Simulation summary

PBEsol+U run on BaNi2Sn2O7 (space group I4/mmm, No. 139) (remark: not the ground state) finished: net magnetic moment = 0.33 μB/atom
DFT (r2SCAN) run on Ti2Co3Al (space group P4/mmm, No. 123) finished: net magnetic moment = 0.36 μB/atom
DFT (r2SCAN) run on Ba2Er2O5 (space group C2/m), +2.25% biaxial strain in the (010) plane, other dimensions held finished: net magnetic moment = 0.67 μB/atom
DFT-LDA run on MnCo2Ge (space group Fm-3m) finished: net magnetic moment = 1.25 μB/atom; vs experiment: saturation moment per atom = 1.232 μB
hybrid DFT (HSE06) run on MnAl (space group Pm-3m, No. 221), -1.6% (110) biaxial strain finished: net magnetic moment = 1.84 μB/atom
DFT (PBEsol) run on gamma′-Co4N, +1.5% (111) biaxial strain finished: net magnetic moment = 1.24 μB/atom
HISS run on Cd3Mn3Se4Te2 (space group P3m1, No. 156) (remark: not the ground state) finished: net magnetic moment = 1.25 μB/atom
LDA (VWN) run on MnRh2Sb (space group Fm-3m, No. 225), using the MnCo2Sb cell parameters finished: net magnetic moment = 1.05 μB/atom
r²SCAN+rVV10 run on CoB (space group P63/mmc), on the lattice of IrB finished: net magnetic moment = 0.00 μB/atom
LAK run on CrZnAl2 (space group I-4m2, No. 119), using the WZnAl2 cell parameters finished: net magnetic moment = 0.65 μB/atom
MVS run on MnHfF6 (space group R-3, No. 148) finished: net magnetic moment = 0.62 μB/atom
r²SCAN-L run on Sr2CrO2Cl2 (space group I4/mmm, No. 139), using the Sr2CoO2Cl2 cell parameters finished: net magnetic moment = 0.57 μB/atom
OFR2 run on VCu3 (space group Pm-3m, No. 221), using the VIr3 cell parameters finished: net magnetic moment = 0.80 μB/atom
DFT (PBEsol) run on ordered MnS0.8Se0.2 (space group Cm, No. 8), using the Cd5S4Se cell parameters finished: net magnetic moment = 2.50 μB/atom
optB88-vdW run on BaMn2Bi2 (space group I4/mmm, No. 139) finished: net magnetic moment = 0.00 μB/atom
HLE17 run on TiWS2Te2 (space group P-6m2, No. 187) finished: net magnetic moment = 0.02 μB/atom
PBEsol+SOC run on CoNi3 (space group R-3m) finished: net magnetic moment = 0.89 μB/atom; vs experiment: CoNi3 (alloy, Fm-3m): saturation moment per atom = 0.9625 μB (magnetic induction)
DFT (PBEsol) run on YCo2P2 (space group I4/mmm), -2.4% biaxial strain in the (100) plane, other dimensions held finished: net magnetic moment = 0.21 μB/atom
DFT-LDA run on Fe2Co (space group P-3m1, No. 164), +3% (0001) biaxial strain finished: net magnetic moment = 2.29 μB/atom
MGGAC run on Sr2FeAuP2 (space group P-6m2) (remark: not the ground state) finished: net magnetic moment = 0.51 μB/atom
MS0 run on KRhF6 (space group R-3, No. 148), under 10 GPa finished: net magnetic moment = 0.25 μB/atom
DFT (r2SCAN) run on CuPdNi2 (space group P2/m, No. 10) finished: net magnetic moment = 0.39 μB/atom
hybrid DFT (HSE06) run on ScRh2Ni (space group P4/mmm, No. 123), using the ScRh2Pt cell parameters finished: net magnetic moment = 0.38 μB/atom
revPBE0 run on AgScMnCl6 (space group P312, No. 149) finished: net magnetic moment = 0.56 μB/atom
BEEF-vdW run on HfPtNi2 (space group P4/mmm, No. 123), using the HfPtPd2 cell parameters finished: net magnetic moment = 0.00 μB/atom
DFT (PBEsol) run on CrNi5 (space group F-43m, No. 216) (remark: not the ground state) finished: net magnetic moment = 0.21 μB/atom
DFT (r2SCAN) run on MnFe (space group Cmmm, No. 65) finished: net magnetic moment = 3.26 μB/atom
r²SCAN+rVV10 run on Cu2Co2PtNi (space group P4/mmm, No. 123) finished: net magnetic moment = 0.74 μB/atom
HISS run on WCrSi2C4 (space group P3m1) finished: net magnetic moment = 0.31 μB/atom
WC run on MnPtCu2 (space group I4/mmm, No. 139), uniaxial strain ε = +4.5% along [110] finished: net magnetic moment = 1.04 μB/atom
DFT (r2SCAN) run on Ni7Al (space group I4/mmm, No. 139), +0.75% (100) biaxial strain finished: net magnetic moment = 0.48 μB/atom
hybrid DFT (HSE06) run on SrZrCo2 (space group P4/mmm, No. 123) finished: net magnetic moment = 0.54 μB/atom